At the r2SCAN+U level, YPtCrO₅ [Pna2₁] shows a computed band gap of 1.67 eV.
At the r2SCAN+U+rVV10 level, Fe6O8(OH)2·H2O [C2] shows a computed band gap of 2.41 eV.
At the DFT (r2SCAN) level, Mg₂TaO₄ [Pnnm] shows a computed band gap of 0.79 eV.
At the hybrid DFT (HSE06) level, GaGe₂As [Pmn2₁] shows a computed band gap of 0.92 eV.
According to hybrid DFT (HSE06), Ag₂MgGeS₄ [Pmn2₁] has a computed band gap of 2.21 eV.
At the DFT (r2SCAN) level, BaMoAgP3 [P2] shows a computed band gap of 0.00 eV.
According to hybrid DFT (HSE06), P3O7 [Cc] has a computed band gap of 7.24 eV.
At the hybrid DFT (HSE06) level, Zn₂Co₃IrS₈ [P4₃32] shows a computed band gap of 1.83 eV.
At the hybrid DFT (HSE06) level, AgCu₂AsS₄ [I4̄] shows a computed band gap of 0.87 eV.
According to DFT (r2SCAN), Tl₂Ca₂O₅ [Cmc2₁] has a computed band gap of 1.32 eV.
At the hybrid DFT (HSE06) level, VMnH₄ [P4/mmm] shows a computed band gap of 0.00 eV.
At the hybrid DFT (HSE06) level, Ga2TeSe [R3m] shows a computed band gap of 1.20 eV. When GaTe0.5Se0.5 (alloy, monoclinic, C2/m) is measured, the band gap is 1.8 eV (nanostructure, photoluminescence).
According to DFT (PBEsol), TaV₂Mo₂C₃ [I4/mmm] has a computed band gap of 0.00 eV.
At the HSEsol level, Cs₂Zn₂Sb₄Te₉ [C2/m] shows a computed band gap of 0.95 eV.
At the DFT (r2SCAN) level, MnAl₄C₄ [P6₃/mmc] shows a computed band gap of 0.00 eV.
At the DFT (r2SCAN) level, Ba₂SmMgN₃ [P2₁] (remark: 4f levels left out) shows a computed band gap of 1.96 eV.
At the DFT (r2SCAN) level, MgCu [Pm3̄m] shows a computed band gap of 0.00 eV.
At the r2SCAN+rVV10 level, Bi₃InSe₆ [P3m1] shows a computed band gap of 0.53 eV. Experiment gives Bi1.5In0.5Se3 (alloy, R-3m) a band gap of 0.6 eV (film, optical).
According to hybrid DFT (HSE06), Rb₆MgSi₈ [Pa3̄] has a computed band gap of 2.46 eV.
At the DFT (r2SCAN) level, Ta₆AlBi [F4₁32] shows a computed band gap of 0.00 eV.
According to DFT (r2SCAN), BaGa2GeTe5 [I-4] has a computed band gap of 1.16 eV.
According to hybrid DFT (HSE06), Ba₄PbC₃ [C2/m] has a computed band gap of 0.52 eV.
According to hybrid DFT (HSE06), ZnGeP2 [P-4m2] has a computed band gap of 0.93 eV. In the lab, ZnGeP2 (I-42d) shows a band gap of 2.0 eV (single crystal, absorption edge and electroreflectance).
At the r2SCAN+U level, LaCo₂AlO₅ [P3c1] shows a computed band gap of 2.11 eV.
According to hybrid DFT (HSE06), MgPdTe [P4̄3m] has a computed band gap of 0.00 eV.
According to G0W0 with spin-orbit coupling, BiMgVO₅ [P2₁/c] has a computed band gap of 5.08 eV.
According to DFT (PBEsol), Co3Se4 [C2/m] has a computed band gap of 0.00 eV.
According to hybrid DFT (HSE06), BC8 Ge has a computed band gap of 0.00 eV.
At the hybrid DFT (HSE06) level, Mg₂(CH₂O₂N)(BO₃) [C2] shows a computed band gap of 6.19 eV.
At the HSE06 with spin-orbit coupling level, Fr₄Sr₃CaBi₄ [Pm] shows a computed band gap of 0.81 eV.
According to DFT (r2SCAN), Gd3O4 [Pnma] has a computed band gap of 0.27 eV.
At the DFT (r2SCAN) level, Al₂B [P6̄m2] shows a computed band gap of 0.00 eV.